First-principles data

| Compound | Space group | Case | Theory | Remark | Result | experiment |
|---|---|---|---|---|---|---|
| H-phase Ti2CS | - | - | revPBE | - | isotropic shear modulus 128 GPa; isotropic Young's modulus 308 GPa; isotropic Poisson's ratio 0.200; elastic constant C11 319 GPa; elastic constant C12 91.6 GPa; elastic constant C13 94.8 GPa | shear modulus = 128 GPa (hexagonal MAX phase, polycrystal, 298 K, sound velocities), Young's modulus = 292 GPa (hexagonal MAX phase, polycrystal, 298 K, sound velocities), Poisson's ratio = 0.16 (211 MAX phase) |
| Ca12Al14O33 | I-4 | on the r2SCAN structure | G0W0@PBE | - | computed least direct gap 3.88 eV | Ca12Al14O33 (I-43d): band gap = 6.5 eV (undoped insulator, to cage conduction band) |
| chalcopyrite AgGaS2 | - | - | MS2 | - | formation energy -0.49 eV/atom | formation enthalpy = -302.8 kJ/mol (298 K, EMF) |
| Mn2ZnAs2 | P-3m1 | - | r2SCANh | - | formation energy -0.38 eV/atom | - |
| rock-salt TiN | Fm-3m | - | BEEF-vdW | the same as without the splitting, since it is a metal in BEEF-vdW | highest phonon at Γ with LO-TO splitting 504 cm⁻¹ | - |
| K2O2 | Cmce | - | optB86b-vdW | - | computed band gap 2.52 eV | - |
| Zn2MoO4(SeO3) | P21 | geometry optimized with r2SCAN | HSE06 with spin-orbit coupling | - | computed band gap 5.30 eV | - |
| scheelite-type NaIO4 | I41/a | - | BLYP | - | formation energy -0.54 eV/atom | formation enthalpy = -429.3 kJ/mol (298.15 K) |
| Mg2Si | Fm-3m | - | r2SCAN+D3 | - | formation energy -0.21 eV/atom | formation enthalpy = -67 kJ/mol |
| spinel CdCr2O4 | - | - | r2SCAN+rVV10 | - | computed band gap 2.25 eV | - |
| Ag7AsS6 | P213 | - | vdW-DF2 | - | formation energy -0.14 eV/atom | formation enthalpy = -201.9 kJ/mol, or -0.1495 eV/atom (powder, 298 K, EMF with solid electrolyte) |
| LuCd4O(BO3)3 | Cm | geometry optimized with r2SCAN | LC-ωPBE | - | computed band gap 9.28 eV | - |
| Cs2SnI6 | Fm-3m | r2SCAN+rVV10 optimized structure | LC-ωPBE | - | computed least direct gap 5.20 eV | - |
| orthorhombic YbFeO3 | - | - | B3LYP | - | static dielectric constant 37.1 | - |
| half-Heusler HfNiSn | - | - | PBE0 | - | isotropic shear modulus 88.8 GPa; isotropic Young's modulus 220 GPa; isotropic Poisson's ratio 0.238; elastic constant C11 267 GPa; elastic constant C12 76.1 GPa; elastic constant C13 76.1 GPa | shear modulus = 65.9 GPa (half-Heusler, isotropic polycrystal, printed as c44, RUS), Young's modulus = 161.1 GPa (half-Heusler, polycrystal, RUS), Poisson's ratio = 0.223 (half-Heusler, polycrystal, RUS) |
| TlAsSe2 | P21/c | - | AM05 | - | volume 27.7 Å³/atom | volume = 27.29 Å³/atom (293 K, diffraction) |
| HgCr2S4 | Fd-3m | - | optB86b-vdW | - | volume 19.3 Å³/atom | - |
| BaNd2CuO5 | P4/mbm | - | DFT-LDA | - | lattice constant a 6.607 Å; lattice constant c 5.723 Å | a = 6.695, c = 5.819 Å (diffraction) |
| BaAg2SnS4 | I222 | geometry optimized with r2SCAN | HSE06 with spin-orbit coupling | - | computed band gap 1.38 eV | band gap = 1.88 eV (orthorhombic, single crystal) |
| HfRh | Pm-3m | - | B3LYP | - | formation energy -1.00 eV/atom | formation enthalpy = -191.6 kJ/mol (experimental value quoted from Topor and Kleppa) |
| γ(H)-Bi2MoO6 | - | - | PBE+U | - | electronic permittivity 5.38 | - |
| Cr3C2 | Pnma | - | r²SCAN | - | spin moment of Cr 1.62 μB | - |
| VAu2 | Cmcm | - | revPBE+D3 | - | formation energy -0.02 eV/atom | - |
| spinel MnFe2O4 | - | - | AM05 | - | volume 10.3 Å³/atom | volume = 10.96 Å³/atom (diffraction) |